First-principles data

compound, space group, case, theory, remark, result, observed
NbWTi2O8, Cm, -, r²SCAN+D3(BJ)-ATM, -, average volume per atom 11.7 A^3/atom, -
HfSSe, P3m1, "(0001) biaxial strain, ε = +1.5%", GW (G₀W₀@LDA), -, theoretical Eg 1.36 eV, -
Bi₃Sb₃SeS₂Te₆, -, ultrathin sheet, DFT-LDA, doubtful, electron affinity 4.34 eV, -
In₅AlP₆, P4̄m2, -, GFN1-xTB (tight binding), -, average volume per atom 25.6 A^3/atom, -
westerveldite (iron monoarsenide), -, "(001) biaxial strain, ε = -0.8%", MACE-MPA-0 (machine-learned potential), -, E_strained − E_unstrained 1.394 meV atom⁻¹; average of the two in-plane principal stresses (tension taken as positive) -2.185 GPa, -
spinel cadmium indium oxide, Fd3̄m, -, LAK, -, me* 0.21 m0, -
CaCu₂O₂, I4₁/amd, -, r2SCAN meta-GGA, -, average volume per atom 13.1 A^3/atom, -
cubic AlLaO₃, -, +2% [110] uniaxial strain, DFT-LDA, -, average volume per atom 10.6 A^3/atom, unstrained AlLaO3 (Pm-3m): volume 11.11 Å³/atom (diffraction)